At the DFT (r2SCAN) level, Mg2CoZn3 (R-3m) shows a lattice parameter a of 5.022 Å, a unit-cell parameter c of 12.22 Å, a ρ_calc of 5.667 g/cm^3, a mean distance to the closest neighbouring atom of 2.624 Å and an average bond length from Zn to its 6 closest atoms of 2.507 Å.
According to DFT (r2SCAN), InB4N5 (Imm2) (at 4.5 GPa) has a lattice parameter a of 2.693 Å, a b of 13.99 Å, a unit-cell parameter c of 3.856 Å, a ρ_calc of 5.216 g/cm^3, a mean distance to the closest neighbouring atom of 1.618 Å and a shortest In–X distance (X in the first shell) of 2.045 Å.
At the DFT (r2SCAN) level, wurtz-stannite Cu2CdSiS4 (+0.75% uniaxial strain along [010]) shows a lattice parameter a of 7.587 Å, a b of 6.488 Å, a unit-cell parameter c of 6.231 Å, a ρ_calc of 4.286 g/cm^3, a mean distance to the closest neighbouring atom of 2.232 Å and a shortest Cu–X distance (X in the first shell) of 2.293 Å. In experiments on Cu2CdSiS4 (Pmn21), a = 7.609, b = 6.481, c = 6.249 Å (single crystal, 296 K, single-crystal XRD, on the paper's own axes). In experiments on unstrained Cu2CdSiS4 (orthorhombic, Pmn21), the density is 4.27 g/cm³ (X-ray density).
According to hybrid DFT (HSE06), Cd3S2Te (Imm2, orthorhombic) has a lattice parameter a of 4.319 Å, a b of 12.97 Å, a unit-cell parameter c of 6.090 Å, a ρ_calc of 5.149 g/cm^3, a mean distance to the closest neighbouring atom of 2.595 Å and an average bond length from Cd to its 4 closest atoms of 2.649 Å.